DFT results

| Formula | Space group | experiment | Functional | Result |
|---|---|---|---|---|
| KMgP | P4/nmm | - | HSE06 | computed least direct gap 2.54 eV |
| tetragonal Cs₂PtI₆ | I4/mmm, No. 139 | Cs2PtI6 (Fm-3m): optical gap = 1.3 eV (powder, UV-vis-NIR with integrating sphere) | r2SCAN+rVV10 | computed least direct gap 0.33 eV |
| trigonal K₃V₅O₁₄ | P31m, No. 157 | - | HSE06 | computed least direct gap 3.62 eV |
| trigonal SrMg₂Sb₂ | P3̄m1, No. 164 | - | HSE06 | computed least direct gap 2.21 eV; computed band gap with spin-orbit coupling 1.27 eV |
| monoclinic Ba₂AlH₇ | C2/c, No. 15 | - | r2SCAN+rVV10 | computed least direct gap 3.56 eV |
| cubic LiSrGaH₆ | F4̄3m, No. 216 | - | HSE06 | computed least direct gap 2.87 eV |
| monoclinic SrSnS₂ | Pm, No. 6 | - | vdW-DF3-opt2 | computed least direct gap 0.31 eV |
| tetragonal Cd₂AuAlTe₄ | I4̄2m, No. 121 | - | r2SCAN+rVV10 | computed least direct gap 0.91 eV |
| NaCaBiSe3 | Cc | - | HSE06 | computed least direct gap 1.90 eV |
| trigonal ThZrN₂S | P3m1, No. 156 | - | HSE06 | computed least direct gap 2.51 eV |
| orthorhombic RhAsO₄ | Cmcm, No. 63 | - | HSE06 | computed least direct gap 2.08 eV |
| cubic ordered Mg₀.₂₅Cd₀.₇₅Se | P4̄3m, No. 215 | - | HSE06 | computed least direct gap 2.04 eV |
| LaBN2 | P21 | - | r2SCAN | computed least direct gap 2.27 eV |
| SrTiCl6 | P1 | - | r2SCAN | computed least direct gap 2.49 eV |
| PbTiO3 | Cmcm | PbTiO3 (P4mm): density = 7.72 g/cm³ (ceramic) | HSE06 | computed least direct gap 4.49 eV; density 6.52 g/cm³; energy above competing phases 160 meV/atom |
| PdZrCl6 | C2/m | - | HSE06+D3 | computed least direct gap 2.80 eV; density 3.40 g/cm³ |
| BaI4 | Cm | - | HSE06 | computed least direct gap 2.57 eV |
| defect stannite CdIn₂Te₄ | - | CdIn2Te4 (I-4): smallest direct gap = 1.25 eV (293 K, unpolarized, optical absorption) | HSE06 | computed least direct gap 1.35 eV |
| CdGa2I2Br6 | P-3 | - | HSE06 | computed least direct gap 2.14 eV |
| V2MoO8 | Cm | - | HSE06 | computed least direct gap 2.74 eV |
| hexagonal NaLiTe | P6₃mc, No. 186 | - | HSE06 | computed least direct gap 2.94 eV |
| orthorhombic Cs₂GeSbAs | Ima2, No. 46 | - | HSE06 | computed least direct gap 1.62 eV |
| Li7Cr2O6F3 | C2/m | - | r2SCAN | computed least direct gap 0.69 eV |
| rhombohedral Ca₃Sc₂Ti₃O₁₂ | R3, No. 146 | - | HSE06 | computed least direct gap 4.48 eV |
| LuOAt | Pmmn | - | HSE06 | computed least direct gap 3.52 eV |
| rucklidgeite (PbBi₂Te₄) | - | - | HSE06 | computed least direct gap 0.79 eV |
| rhombohedral ordered Sn₀.₂₅Ge₀.₇₅Te | R3m, No. 160 | - | HSE06 | computed least direct gap 0.22 eV |
| rhombohedral LiCrTeSe | R3m, No. 160 | - | HSE06 | computed least direct gap 1.81 eV |
| orthorhombic NaLi₂H₃ | Immm, No. 71 | - | r2SCAN | computed least direct gap 4.29 eV |
| cubic ScCr₂Ga | Fm3̄m, No. 225 | - | HSE06+D3 | computed least direct gap 1.89 eV; density 5.76 g/cm³ |
| monoclinic AuC₄N₃ | P2₁/m, No. 11 | - | HSE06 | computed least direct gap 3.50 eV |
| monoclinic NbTe₄I | C2/m, No. 12 | - | HSE06 | computed least direct gap 0.68 eV |